Calculated properties

Compound; Space group; Case; Theory; Remark; Theoretical smallest direct gap [eV]; lab value
Br2 Cd1; -; 2D sheet; GGA-PBEsol; -; 3.130; -
CdSnO2; P4mm; at 1.5 GPa; HSE06@PBE; -; 1.568; -
ordered Ge0.2Si0.8; R3m; +2% (10-10) biaxial strain; mBJ; -; 1.779; -
CaSc2Sn2; P4mm; at 2 GPa; MS2; doubtful: the gap is so narrow that the bands may be crossed or inverted; 0.286; -
Al2 Bi1 La1 O6; P-3m1; -; GGA-PBE; -; 2.517; -
cubic perovskite MgSnO3; -; under 10 GPa pressure; PW91; -; 2.419; -
Al1 O6 Y3; R3; -; HSE06@PBE; -; 6.357; -
matlockite-type BaFI; P4/nmm; -; GGA-PBE; -; 4.060; -
MgHg5S6; P3m1; -; GGA-PBE; doubtful: the gap is so narrow that the bands may be crossed or inverted; 0.046; -
Hf3ZrS4Se4; P3m1; +2.4% biaxial strain in the (0001) plane; r²SCAN; -; 1.032; -
tetragonal BaTiO3; P4mm; uniaxial strain ε = -1% along [100]; HSE; -; 3.706; unstrained BaTiO3 (tetragonal, P4mm): smallest direct gap 3.05 eV (single crystal, 298 K, from k^2 extrapolation, optical absorption edge)
Cd1 Lu2 S4; Fd-3m; +0.8% (001) biaxial strain; r²SCAN; -; 1.554; unstrained Cd1 Lu2 S4 (Fd-3m): band gap 2.5 eV (powder, 300 K, optical)
Ga5 In1 S2 Se4; Cm; +3.6% (100) biaxial strain; PBE+D3; -; 0.636; -
ordered ZnGe0.5Si0.5N2; P2_1; -; HSE06@PBE; -; 4.184; -
wurtzite GaP; P6_3mc; uniaxial strain ∥ [1-100]: +1.5%, transverse dimensions constant; GW (G0W0@PBE); -; 1.980; GaP (P63mc): band gap 2.19 eV (nanostructure, film, 10 K, photoluminescence excitation)
As1 Nb1 Se8 Tl6; P-43m; -1% (001) biaxial strain; HSE06@PBE; -; 1.716; -
ordered In0.375Al0.625Sb; Cm; -; BLYP+D3; -; 0.807; -
ordered W0.25Mo0.75Se0.5Te1.5; Pm; (001)-plane biaxial strain: +1%, cell clamped out of plane; HSE06@PBE; -; 1.337; -
ordered ZnGeAs0.5P1.5; C2; under 6 GPa pressure; HSE06@PBE; -; 1.835; -
In1 N1; F-43m; -; HSEsol; -; 0.342; band gap 0.61 eV (zincblende, direct)
Ba1 K2 O4 Sn1; C2/m; +3.6% (100) biaxial strain; HSE06@PBE; -; 3.161; -
ordered PbSe0.6Te0.4; C2/m; +1% (001) biaxial strain; GGA-PBEsol; -; 0.401; -
ordered SnGe1.5Si0.5N4; C2; +1.2% (001) biaxial strain; PBE0@PBE; -; 3.004; -
Ge1 S1 Se1; -; 2D sheet, keeping the SnSSe lattice; LAK; -; 1.226; -